According to DFT-PBEsol, PtIrFeCr [Pmm2, #25] (2/2 superlattice) (remark: not the ground state; doubtful) has a formation energy of -0.17 eV/atom. According to DFT-r2SCAN, CoFeNbMg [P4/nmm, #129] (1/1 superlattice) has a volume of 13.4 Å³/atom. At the mBEEF level, Cu3Pd4Mn [P4/mmm, #123] (remark: doubtful: it includes the strain energy of another functional's geometry) shows a formation energy of -0.27 eV/atom. According to DFT-r2SCAN, TaCo [Pm-3m] (remark: not the ground state) has a net magnetic moment of 0.91 μB/atom. According to DFT-PBEsol, Nb2ZrN [P4/nmm, #129] has a reflectance at 589 nm of 61.66 %, a refractive index at 589 nm of 2.732, an extinction coefficient at 589 nm of 3.818, a refractive index at 193 nm of 1.422 and an extinction coefficient at 193 nm of 2.258. At the PET-OMat-S (machine-learned potential) level, Ag2LuYTe4 [P-3m1, #164] (1/1 superlattice) shows a bulk modulus of 46 GPa. When SnIn (phase not stated) is measured, the band gap is 0 eV (a metal, no gap). At the DFT-HSE06 level, SnIn [P-3m1, #164] (2/2 superlattice) shows a calculated band gap of 0.00 eV. At the DFT-r2SCAN level, NaPoSeS [I-4m2, #119] (1/1 superlattice) shows a density of 5.613 g/cm³, a mean distance to the nearest neighbour of 2.851 Å, a lattice constant a of 5.903 Å, a lattice constant c of 11.65 Å, a mean distance from Se to its 6 nearest neighbours of 2.939 Å and a mean distance from S to its 6 nearest neighbours of 2.940 Å. According to vdW-DF2, Sn2Zn3Co2Mg [P3m1, #156] has a density of states within about 0.4 eV of the Fermi level of 0.487 states/eV per atom. According to DFT (LDA), LiMgPdSn-type GaCoFeMn (1/1 superlattice) has a volume of 10.7 Å³/atom. According to r2SCAN+rVV10, PtNiYB2C [Cmmm, #65] (2/2 superlattice) has a calculated band gap of 0.00 eV. At the HSE12s level, Zn2Ni2Ge [P-3m1, #164] shows a density of states within about 0.4 eV of the Fermi level of 0.338 states/eV per atom. According to mBEEF, ordered Rb0.5K0.5O [Aem2, #39] (1/1 superlattice) has an onset of strong absorption (10 per μm) of 3.683 eV, a reflectance at 589 nm of 5.882 %, a refractive index at 589 nm of 1.640, an extinction coefficient at 589 nm of 0.000, a refractive index at 193 nm of 1.826 and an extinction coefficient at 193 nm of 0.234. According to AM05, Ti3Si [Pmmn, #59] has a volume of 15.1 Å³/atom. In experiments on Fe3Al (Fm-3m), the formation enthalpy is -78 kJ/mol (assessed experimental data). At the DFT-r2SCAN level, triiron aluminide [Pm-3n, #223] shows a formation energy of -0.11 eV/atom. According to rev-vdW-DF2, Ge2Po2TeS [P-1, #2] (2/2 superlattice) has a density of 6.956 g/cm³, a mean distance to the nearest neighbour of 2.576 Å, a lattice constant a of 6.589 Å, a lattice constant b of 6.844 Å, a lattice constant c of 7.698 Å and a mean distance from Te to its 2 nearest neighbours of 2.783 Å.